Computed values

Compound; Symmetry; System; Method; Remark; Result; observed
ScGa₂AlO₆; R3; -; DFT-PBE; -; CBM effective mass 0.37 m0; -
Ni₂N₂O₇; C2/m; -; PBE+U; -; E_form -0.5 eV/atom; -
Ti2HfC3; I4/mmm; -; DFT-PBEsol; -; B_0 257 GPa; -
AgSi₂; I4/mcm; -; PET-OMat-S (machine-learned potential); -; E_form 0.5 eV/atom; -
Hf3S4Se2; P-3m1; -; SevenNet-0+D3(BJ) (machine-learned potential); -; C44 13.87 GPa; -
In2Bi2Te3; R-3m; -; DFT (LDA); -; calculated E_gap 0.0 eV; -
CsCl-type LiAu; Pm-3m; biaxially strained by +3% in the (111) plane; AM05; -; volume per atom 15 Å³ per atom; -
AuCu₄Al₅; C2/m; -; DFT-PBE; -; "ρ_calc 6.549 g cm⁻³; average nearest-neighbor distance 2.496 Å; a-axis length 12.32 Å; cell length b 4.118 Å; c 7.084 Å; conventional unit cell angle β 124.2 degrees"; -
Mg₂SnSiN₄; I-4; [001] axis strained uniaxially by -0.8%; PET-OMAD-S+D3(BJ) (machine-learned potential); -; volume per atom 12 Å³ per atom; -
VS2; -; sheet, on the lattice of NbS2; DFT-r2SCAN; -; E_vac − E_VBM 6.3 eV; -
Sr₂ZrSnO₆; I4/m; -; DFT-PBEsol; -; calculated direct gap E_g,dir 4.174 eV; -
Ga3N2As; Imm2; +6.75% shear strain between [100] and [010]; DFT-PBE; -; "average nearest-neighbor distance 2.061 Å; minimum distance from As to its nearest neighbors 2.381 Å; maximum distance from As to its first-shell neighbors 2.432 Å"; -
K₆IrCrF₁₂; R-3m; -; DFT-PBE; -; magnetic moment per atom 0.1 μ_B/atom; -
AlGa3O6; R3; +1.5% biaxial strain in the (0001) plane; HSE06@PBE; -; calculated E_gap 4.4 eV; Al0.5Ga1.5O3 (alloy, monoclinic beta, C2/m): band gap 5.15 eV (film, XPS energy loss onset)
Ge₃Si₃N₈; Pm; biaxially strained by +1.5% in the (001) plane; DFT-PBEsol; -; calculated direct gap E_g,dir 3.158 eV; -
TiHfCN; P4/mmm; biaxially strained by +0.75% in the (001) plane; DFT-PBE; -; "N(E) within ~0.2 eV of E_F 0.297 states/eV per atom; average v_F 6.623 10⁵ m/s; E_strained − E_unstrained 2.319 meV per atom; mean biaxial stress (tension positive) 4.635 GPa"; -
RuCo2NiSi8; R3m; -3% uniaxial strain along [0001], other dimensions held; GFN1-xTB (tight binding); -; "E_strained − E_unstrained 6.825 meV per atom; uniaxial tensile stress (negative in compression) -5.450 GPa"; -
Bi₂Te₂S; R-3m; biaxially strained by +1.2% in the (0001) plane; PBE+D3(BJ); -; "E_strained − E_unstrained 1.974 meV per atom; mean biaxial stress (tension positive) 0.848 GPa"; -
AgLi₃H₈N₄; I-4; biaxially strained by -1.5% in the (001) plane; revPBE; -; CBM effective mass 0.54 m0; -
Hg2SSe; P3m1; +2% uniaxial strain along [0001]; Stillinger-Weber (force field); without LO-TO splitting; highest phonon wavenumber at q = 0 (without LO–TO splitting) 336 1/cm; -
Zn₇SSe₆; Imm2; [100] axis strained uniaxially by +2.4%; PET-OMAD-S (machine-learned potential); -; volume per atom 22 Å³ per atom; -
γ-Si₃N₄; -; 3 GPa; GFN1-xTB (tight binding); -; volume per atom 9 Å³ per atom; Si3N4 (P63/m) at ambient pressure: volume 10.39 Å³/atom (200 K, diffraction)
ZrTi₆N₇; R-3m; 20 GPa; DFT-PBE; -; volume per atom 9 Å³ per atom; -
6H-ZnS; P6₃mc; initial symmetry P63mc, configuration 1; DFT (LDA); -; B_0 85 GPa; ZnS (F-43m): bulk modulus 77.1 GPa